Compound; Space group; System; expt.; Method; Remark; ρ(300 K) [micro-ohm cm]
δ-NbH2; -; +2.4% uniaxial deformation along [001], cell otherwise fixed; -; DFT (PBEsol); -; 12
W3Re2; R-3m, no. 166; -; -; DFT (PBEsol); -; 14
LaS; P6_3/mmc, no. 194; -; LaS (NaCl type, Fm-3m): resistivity = 30 μΩ cm; r2SCAN meta-GGA; -; 40
fluorite-type AuIn2; -; -; resistivity = 8 μΩ cm (295 K, quoted from Jan et al.); r2SCAN meta-GGA; -; 8
Cu2Al3; P-3m1, no. 164; +2% biaxial strain parallel to (0001), zero out-of-plane strain; -; DFT (PBEsol); -; 10
ZnCu; Pmma, no. 51; -; ZnCu (Pm-3m): resistivity = 5 μΩ cm; DFT (PBEsol); -; 4
B2 IrAl; -; -; -; DFT (PBEsol); -; 3
Pd; Fm-3m, no. 225; -; resistivity = 10.8 μΩ cm (bulk value); DFT (PBEsol); doubtful; 8